First-principles data

Formula  Space group  Method  Volume per atom [Å³ per atom]  lab value
MgBP3O10  C2  HSE06  12  -
HfMn  Pm$\bar{3}$m, cubic  r2SCAN  18  -
CsCuFeF$_6$  C2/c, monoclinic  r2SCAN+U  16  -
hexagonal plutonium(III) hydride  P6$_3$/mmc, hexagonal  r2SCAN  10  -
Cl2·H2O  P21  r2SCAN+D4  17  -
NaMnO2  Pmmn  r2SCAN+rVV10  11  volume 10.84 Å³/atom (diffraction)
Fe$_2$IrTcO$_8$  P2, monoclinic  r2SCAN  10  -
hexagonal Sb$_2$Te  -  r2SCAN+D4  32  -
Zr$_2$BeN  Cmcm, orthorhombic  r2SCAN  14  -
PbHfF$_7$  P1, triclinic  r2SCAN  15  -
orthorhombic BaNi$_2$P$_4$  -  r2SCAN  18  -
Tl$_3$Cu$_2$Br$_5$  R32, rhombohedral  r2SCAN+rVV10  28  -
LaIrSi  I4$_1$md, tetragonal  r2SCAN  22  LaIrSi (P213): volume 21.47 Å³/atom (diffraction)
Zn$_2$AlSi$_2$N$_5$  C222$_1$, orthorhombic  PBE  11  -
V$_4$BeGeC$_2$  P$\bar{6}$m2, hexagonal  r2SCAN  11  -
Li$_4$CuZnO$_4$  Pmm2, orthorhombic  r2SCAN  9  -
Nb$_2$Ir$_2$GaGe  P$\bar{4}$m2, tetragonal  PBE  18  -
ScSbO3  R-3  r2SCAN+D4  16  -
SrRu2B2  Fddd  r2SCAN  15  -
wolframite-type manganese(II) molybdate  -  r2SCAN  11  MnMoO4 (C2/m): volume 14.23 Å³/atom (diffraction)
BaPb2IF5  P4/nmm  r2SCAN  20  -
B$_3$O$_4$F  Cmc2$_1$, orthorhombic  r2SCAN  13  -
Ta$_2$Fe$_3$Co  P6$_3$/mmc, hexagonal  PBE  13  -
mercury(II) selenide  P6$_4$22, hexagonal  PBE  27  HgSe (F-43m): volume 28.07 Å³/atom (diffraction)